Calculated properties

According to SevenNet-l3i5 (machine-learned potential), Ge2BiSbTe5 (space group #1) has a volume of 33 Å³/atom.
At the GGA-PBEsol level, SrCaZrMoO6 (space group Pmmm) shows a density of 5.231 g/cm³, a mean distance to the nearest neighbour of 2.155 Å, a lattice constant a of 4.013 Å, a lattice constant b of 5.690 Å, a lattice constant c of 5.713 Å and a mean distance from the Mo site to its 6 nearest neighbours of 1.983 Å.
At the PBE+D3(BJ) level, LiGaCl4 (space group #12) (+3% uniaxial deformation along [010]) shows a lattice constant a of 11.81 Å, a lattice constant b of 3.662 Å, a lattice constant c of 6.075 Å, a density of 2.826 g/cm³, a mean distance to the nearest neighbour of 2.377 Å and a shortest distance from Ga to its first shell of neighbours of 2.280 Å.
According to MACE-MPA-0 (machine-learned potential), ordered HgSe0.8Te0.2 (space group #119) (+1% uniaxial deformation along [001]) (remark: without LO-TO splitting) has a top optical phonon of 154 cm-1.
According to rSCAN, matlockite-type BaFCl (space group #129) (external pressure of 1 GPa) has a mean electron mass of 0.54 m_e.
At the GGA-PBEsol level, CdZnSnO4 (space group #74) (biaxial ε_∥ = -1.6%, (010) plane) shows a lattice constant a of 6.073 Å, a lattice constant b of 6.502 Å, a lattice constant c of 8.924 Å, a density of 6.795 g/cm³, a mean distance to the nearest neighbour of 2.039 Å and a shortest distance from O to its first shell of neighbours of 1.965 Å.
According to GGA-PBEsol, CuGaS2 (space group #166) (biaxial ε_∥ = +1.5%, (0001) plane) has a volume of 15 Å³/atom. Experimentally, unstrained CuGaS2 (I-42d) has a volume of 18.75 Å³/atom (diffraction).
At the GFN1-xTB (tight binding) level, 24R-SiC (space group #160) (external pressure of 16 GPa) shows a volume of 11 Å³/atom. Experimentally, SiC (24-layer polytype, R3m) at ambient pressure has a volume of 10.37 Å³/atom (diffraction).
At the GGA-PBE level, KLaH2 (space group #164) shows a computed band gap of 0.0 eV.
At the HSE06@PBE level, BiSbSTe2 (space group #160) shows a computed band gap of 0.2 eV.
At the PET-OMAD-S (machine-learned potential) level, VTaC2 (space group #166) (biaxial ε_∥ = +3%, (10-10) plane) shows an energy relative to the unstrained cell of 29.00 meV/atom and a mean in-plane stress, positive in tension of 15.44 GPa.
At the GGA-PBEsol level, InAuO (space group #67) shows a density of states within about 0.4 eV of the Fermi level of 0.136 states/eV per atom and a highest zone-centre vibration of the computed cell of 526.0 cm⁻¹.
According to optB88-vdW, WMo2VTe8 (space group #6) has a density of states within about 0.4 eV of the Fermi level of 0.399 states/eV per atom.
According to r²SCAN+rVV10, α-CdSO4 (space group Pmn21) has a computed band gap of 4.0 eV.
At the GGA-PBE level, Al (space group Fm-3m) shows a bulk modulus of 78 GPa. When Al (Fm-3m) is measured, the bulk modulus is 76 GPa (fcc, 298 K, from elastic constants).
At the PBE+U level, ordered K0.25Na0.75MnF3 (space group #6) shows a lattice constant a of 5.720 Å, a lattice constant b of 8.235 Å, a lattice constant c of 5.879 Å and a β of the conventional cell of 90.30 °.